Calculated properties

When Zn₆CuMn [P4/mmm, tetragonal] is calculated with HSE06 (remark: without LO-TO splitting), the highest optical phonon frequency at Γ is 207 1/cm.
When BaSi2 (orthorhombic, Pnma) is measured, the highest zone-centre phonon is 486 cm⁻¹ (film, Raman microscopy). When EuGe2-type barium disilicide is calculated with r²SCAN (remark: without LO-TO splitting), the highest optical phonon frequency at Γ is 402 1/cm.
We ran r²SCAN on GaAgSe₂O₈ [C2/m, monoclinic] (under biaxial strain of -3% in the (001) plane) and found that its minimum optical phonon frequency ω_min at the Γ point (imaginary modes negative) is 46.06 1/cm, its ⟨ε∞⟩ is 3.308 and its zero-frequency electronic refractive index (directional average) is 1.819.
When Hg₄SSe₃ [Pm, monoclinic] is calculated with PET-MAD-S 1.6 (machine-learned potential), the G_VRH is 12.86 GPa, the Young's modulus (Voigt–Reuss–Hill average) is 35.43 GPa, the maximum zone-centre vibrational frequency of the computational cell is 239.9 1/cm, the Voigt-Reuss-Hill Poisson ratio ν_VRH is 0.377, the polycrystalline longitudinal sound velocity is 2.910 km s⁻¹ and the polycrystalline shear wave velocity is 1.292 km s⁻¹.
When PbGe₅P₆ [Cm, monoclinic] is calculated with rVV10, the minimum optical phonon frequency ω_min at the Γ point (imaginary modes negative) is 48.36 1/cm.
When TiW5Al2C4 [P3m1] is calculated with optB88-vdW, the near-Fermi-level density of states (DOS, window half-width ≈ 0.4 eV) is 0.608 states/eV per atom.
We ran PBEsol on KClF2 [C2/m] and found that its a is 7.539 Å, its lattice constant b is 4.305 Å, its unit-cell edge length c is 5.628 Å, its D_calc is 2.108 g/cm^3, its nearest-neighbor distance averaged over all atoms is 2.066 Å and its mean nearest-neighbour (NN) distance of chlorine for a coordination number of 2 is 1.866 Å.
When Y₂MgGeO₆ [R3̄, rhombohedral] is calculated with PBEsol, the static εr is 39.5.
When Mo₂TiTa₃ [P4/mmm, tetragonal] is calculated with MACE-MPA-0 (machine-learned potential), the atomic volume is 17.2 Å^3/atom.
Experiment gives CaC6 (R-3m) a resistivity of 46 μΩ cm (in the basal plane, 300 K, dc four-probe). When calcium-intercalated graphite (CaC₆) is calculated with PBEsol, the electron-phonon resistivity at 300 K is 18.5 micro-ohm cm.
When Ni₃Mo [Pm3̄n, cubic] is calculated with EAM (force field), the minimum optical phonon frequency ω_min at the Γ point (imaginary modes negative) is 75.36 1/cm.
We ran r2SCAN+SOC on La₄Ba₂SO₇ [R3m, rhombohedral] (under biaxial strain of +1.5% in the (0001) plane) and found that its atomic volume is 22.0 Å^3/atom.
We ran r2SCAN+D3(BJ) on AlGaSeS [P3m1, trigonal] (under biaxial strain of -2% in the (0001) plane) and found that its ε⊥ (normal to the (0001) plane) is 1.269 %.
We ran PBEsol on Pr2Ti2O5S2 [I4/mmm] (remark: without LO-TO splitting) and found that its highest optical phonon frequency at Γ is 750 1/cm.
When Ag2B [Pnnm] is calculated with HSE06 (remark: doubtful: it relaxed to a cell whose proportions differ from the given one's by over 8%), the calculated bandgap is 0.00 eV.
We ran PET-OMat-S+D3(BJ) (machine-learned potential) on BiIn₃ZnTe₄ [P1, triclinic] and found that its atomic volume is 34.1 Å^3/atom.
When zirconium diselenide (ZrSe₂) [R3̄m, rhombohedral] is calculated with r2SCAN+rVV10 (remark: without LO-TO splitting), the highest optical phonon frequency at Γ is 250 1/cm.
We ran r2SCAN+D3(BJ) on Al₂Ca₂Se₅ [P3̄m1, trigonal] and found that its atomic volume is 25.6 Å^3/atom.
We ran r2SCAN-L on SnZr₂Al [I4/mmm, tetragonal] and found that its formation energy per atom is -0.44 eV atom⁻¹.
We ran r²SCAN on NiGdAs [P6₃/mmc, hexagonal] (using the LaNiAs cell parameters) and found that its magnetic moment per atom is 2.40 μB per atom.
When Y₂SiGe₃ [C222₁, orthorhombic] is calculated with r²SCAN, the D_calc is 5.558 g/cm^3, the nearest-neighbor distance averaged over all atoms is 2.640 Å, the a is 5.595 Å, the lattice constant b is 16.16 Å, the unit-cell edge length c is 5.599 Å and the mean nearest-neighbour (NN) distance of silicon for a coordination number of 3 is 2.439 Å.
We ran PBEsol on TaZnLaCaO₆ [Cm, monoclinic] and found that its formation energy per atom is -2.88 eV atom⁻¹.
When GeN2 (Pa-3) is measured, a = 4.67 Å. When pyrite-type GeN₂ is calculated with r²SCAN, the D_calc is 6.509 g/cm^3, the nearest-neighbor distance averaged over all atoms is 1.641 Å, the a is 4.683 Å and the avg. NN distance at the Ge site (6 neighbors) is 2.011 Å.
We ran HSE06 on GaIn₃SbAs₃ [Amm2, orthorhombic] (+3.6% equibiaxial strain in (100), other strain components zero) and found that its calculated bandgap is 0.00 eV.